1. hexagonal perovskite Ba5Ta4O15: DFT (r2SCAN) (remark: of the electrons alone, at long wavelengths) refractive index 2.10, birefringence 0.111
2. rocksalt strontium monosulfide in #225, r2SCAN+rVV10 optimized structure: r2SCAN+rVV10 with independent particles and r2SCAN+rVV10's gap, at long wavelengths refractive index 2.14, birefringence 0.000; vs measured: refractive index 2.107 (B1, at 589 nm)
3. rocksalt silver monochloride: HSE06+D3 (remark: of the electrons alone, at long wavelengths) refractive index 2.07, birefringence 0.000; vs measured: refractive index 2.071 (cubic, 293 K)
4. 2H-molybdenum(IV) selenide, crystal structure from r2SCAN with D4 dispersion: DFT (r2SCAN) (remark: of the electrons alone, at long wavelengths) refractive index 3.60, birefringence 1.46; vs measured: refractive index 4.8 (2H, at 630 nm, Kramers-Kronig reflectivity), size of the birefringence 1.44 (layered, uniaxial, at 1550 nm, optically negative, spectroscopic ellipsometry)
5. rock-salt CaSe in Fm-3m: PBE+D3 (remark: of the electrons alone, at long wavelengths) refractive index 2.39, birefringence 0.000; vs measured: refractive index 2.274 (B1, at 589 nm)
6. rock-salt NaBr in Fm-3m: DFT (PBEsol) (remark: of the electrons alone, at long wavelengths) refractive index 1.71, birefringence 0.000; vs measured: refractive index 1.641 (at 589 nm, 298 K)
7. gamma-copper monoiodide in #216: B3LYP (remark: of the electrons alone, at long wavelengths) refractive index 2.19, birefringence 0.000; vs measured: refractive index 2.346 (at 589.3 nm)
8. spinel cadmium dichromium tetraoxide in #227, after r2SCAN+U structural relaxation: r2SCAN+U with independent particles and G0W0's gap, at 589 nm refractive index 2.23, birefringence 0.000
9. α-trilithium borate: hybrid DFT (HSE06) (remark: of the electrons alone, at long wavelengths) refractive index 1.57, birefringence 0.0695
10. seligmannite (PbCuAsS3): B3LYP (remark: of the electrons alone, at long wavelengths) refractive index 2.56, birefringence 0.181
11. hexagonal perovskite Ba5Nb4O15: PBE0 (remark: of the electrons alone, at long wavelengths) refractive index 2.08, birefringence 0.120
12. orthorhombic copper metagermanate in #51: BLYP (remark: it relaxed far from the starting structure; of the electrons alone, at long wavelengths) refractive index 2.07, birefringence 1.05